ordered Ti4Al1.5Ga1.5 in No. 12 by DFT (PBEsol) -> atomic volume 15.5 Å³ per atom
BiSb3Te6(100) surface in No. 44, 4.3 Å thick by r2SCAN meta-GGA (remark: doubtful) -> work function Φ 4.06 eV
Fe4As3PSe4 in No. 1 by MACE-MPA-0 (machine-learned potential) -> isotropic shear modulus μ (Hill approximation) 99.13 GPa, VRH Young's modulus 237.1 GPa, highest phonon frequency at q = 0 for the cell used in the calculation 294.7 cm⁻¹, E_mix (ref. FePSe and FeAsSe, both P21/c) 9.877 meV per atom, Voigt-Reuss-Hill Poisson ratio ν_VRH 0.196, polycrystalline longitudinal sound velocity 6.063 km/s
Sn2Si2CGe3 in No. 35 by r2SCAN meta-GGA -> cell length a 7.872 Å, b-axis length 15.64 Å, c 5.561 Å
Ti3C(100) surface in No. 71, 9.1 Å thick by DFT (PBEsol) -> density of states within about 0.2 eV of the Fermi energy 0.904 states/eV per atom
Co7Ni in No. 225 by PBEsol+DMFT -> maximum long-time d-shell magnetic moment in the paramagnetic phase 0.834 Bohr magnetons, largest instantaneous d-shell magnetic moment 1.635 Bohr magnetons
Ti2Si in No. 189 by r2SCAN meta-GGA -> atomic volume 15.7 Å³ per atom
SrOsO3(001) surface in No. 12, 16.4 Å thick by MACE-MPA-0 (machine-learned potential) -> surface energy per unit area 1.10 J/m2
ZrPtGa in No. 190, hafnium substituting for zirconium, substituted fraction x = 1/12 by r2SCAN meta-GGA -> cell length a 7.152 Å, c 7.119 Å, ⟨d⟩ from the doped site to its 15 NNs 3.111 Å, change in average atomic volume -0.154 %
MnFe2F8(101) surface in No. 121, 13.0 Å thick by r2SCAN meta-GGA (remark: not the ground state) -> mean NN distance 1.905 Å, film thickness measured between the outermost atomic centers 13.67 Å, shortest nearest-neighbor distance 1.756 Å
RuSnSe, (010) thin film, ca. 9 Å thick, in the ordered crystal's own setting by r2SCAN meta-GGA -> density of states within about 0.2 eV of the Fermi energy 0.590 states/eV per atom
GeBi2Te4 in No. 166 by BEEF-vdW -> theoretical largest E_g near the Fermi energy 0.728 eV, theoretical energy gap between occupied and unoccupied states 0.728 eV [measured: band gap 0.18 eV]
V2S3(10-11) surface in No. 167, 7.0 Å thick by PBEsol+DMFT -> theoretical energy band gap 0.00 eV
Ga5AlAs3Sb3 in No. 6, iron substituting for gallium (site 3 of 5), substituted fraction x = 1/10 by DFT (PBEsol) -> cell length a 7.170 Å, b-axis length 4.138 Å, c 10.27 Å, ⟨d⟩ from the doped site to its 4 NNs 2.459 Å, change in average atomic volume -1.375 %
SrCo2Ga5 in No. 71 by MACE-MPA-0 (machine-learned potential) -> min. optical phonon freq. at Γ (imag. as negative) 47.69 cm⁻¹
Te4O9 in No. 148, niobium substituting for tellurium (6-fold site), substituted fraction x = 1/8 by r²SCAN+rVV10 -> cell length a 9.401 Å, c 14.19 Å, ⟨d⟩ from the doped site to its 6 NNs 1.977 Å, change in average atomic volume -0.382 %
TaPtAl(110) surface in No. 216, 14.9 Å thick by WC (remark: doubtful: it includes the strain energy of another functional's geometry) -> surface energy per unit area 2.72 J/m2
Ba2AuN in No. 160 by SevenNet-l3i5 (machine-learned potential) -> atomic volume 29.5 Å³ per atom
NaBeP(11-20) surface in No. 187, 20.1 Å thick by HSE06 hybrid DFT -> CBM depth below vacuum 3.17 eV
Y6TaNbO14 in C2/m by HSE06 hybrid DFT -> cell length a 10.46 Å, b-axis length 7.390 Å, c 7.450 Å
Ba3Sr3Ge2O2 in R-3m by vdW-DF2 -> formation enthalpy -1.63 eV per atom
Pb2HgF6 in No. 71 by DFT (PBEsol) -> min. optical phonon freq. at Γ (imag. as negative) 55.10 cm⁻¹
CaIr2SiGe in No. 107 by PET-OMat-S (machine-learned potential) (remark: without LO-TO splitting) -> highest Γ-point phonon frequency 395 cm⁻¹
LuVO4 in No. 15, bismuth substituting for vanadium, substituted fraction x = 1/4 by OFR2 -> theoretical largest E_g near the Fermi energy 2.021 eV, theoretical energy gap between occupied and unoccupied states 2.021 eV [measured: LuVO4 (I41/amd): optical gap 3.76 eV (at an unstated temperature, by optical absorption, on a single crystal)]